First-principles data

Calculations on Au2Ni3Sn2 intermetallic (space group C2/m) (+0.75% [001] uniaxial strain) with GGA-PBE yield a maximum first-shell bond length around nickel of 2.714 angstrom and an average Poisson strain of -0.339 %. With BLYP, we obtain for zinc chromium germanide (Zn2CrGe2) (space group Imm2) (remark: doubtful: it relaxed to a cell whose proportions differ from the given one's by over 8%) an average DOS within approximately ±0.2 eV of the Fermi level of 0.407 states/eV per atom, a degree of spin polarisation around EF of 16.51 % and a largest atomic spin magnetic moment of 3.638 μ_B. With HSEsol, we obtain for CrSi2 (space group P6422) a calculated band gap of 1.4 eV. Experiment gives it a band gap of 0.35 eV. Calculations on Nb2Si3C5 (space group R3m) (under an applied pressure of 6 GPa) with GGA-PBEsol yield a volume change of -2.741 %.